DFT (r2SCAN) run on HfRh3 (space group #221), at 12 GPa finished: lattice constant a = 3.855 Å, mass density = 14.12 g/cm³, ⟨dNN⟩ = 2.726 Å, shortest Hf–neighbor distance in the first coordination shell = 2.726 Å, distance from hafnium to the furthest atom in its first coordination sphere = 2.726 Å, volume change = -4.366 % [measured: HfRh3 (Cu3Au type, Pm-3m) at ambient pressure: a = 3.916 Å]
DFT (PBEsol) run on WMo7N8 (space group P-6m2), -3% uniaxial strain along [1-100] finished: lattice constant a = 2.776 Å, lattice constant c = 22.77 Å, mass density = 10.37 g/cm³, ⟨dNN⟩ = 2.122 Å, shortest Mo–neighbor distance in the first coordination shell = 2.107 Å, distance from molybdenum to the furthest atom in its first coordination sphere = 2.225 Å
DFT (PBEsol) run on BaLu2Zr (space group #187) finished: enthalpy of formation = 0.22 eV per atom
r2SCAN+SOC run on HfNbTi2Si4 (space group #47) finished: D(E) averaged from about 0.2 eV below to about 0.2 eV above EF = 0.527 states/eV per atom
DFT (PBEsol) run on CoNi2Pt (space group #10) finished: volume = 11.8 Å³/atom
HSE06@PBE run on cubic double perovskite Ba2BiTaO6, uniaxial ε_[001] = +1.5%, ε⊥ = 0 finished: computed bandgap energy = 3.86 eV [measured: Ba2BiTaO6 (R-3): band gap 3.2 eV (film, 40 nm, optical absorption)]
HSE06@PBE run on Mg3SSeTe (space group #156) finished: computed minimum direct band gap = 2.311 eV
DFT (PBE) run on PbAl2O4 (space group Ama2) finished: CBM effective mass = 0.93 m0
PET-OMAD-S (machine-learned potential) run on SnSi2Ge3 (space group #8), ordered Imm2 structure finished: volume = 23.4 Å³/atom
PBE+U run on ScFeO3 (space group #99) (remark: not the ground state) finished: largest atomic spin magnetic moment = 4.147 μB [measured: ScFeO3 (R3c): ordered moment 3.71 μB (for Fe, roughly, at 5 K)]
DFT (PBE) run on CaRuO2Se (space group P4/mmm) finished: lattice constant a = 3.914 Å, lattice constant c = 5.311 Å, mass density = 5.146 g/cm³, ⟨dNN⟩ = 2.259 Å, shortest Se–neighbor distance in the first coordination shell = 2.655 Å, distance from selenium to the furthest atom in its first coordination sphere = 2.767 Å
DFT (PBEsol) run on TaWTe4, sheet finished: E_vac − EF = 4.97 eV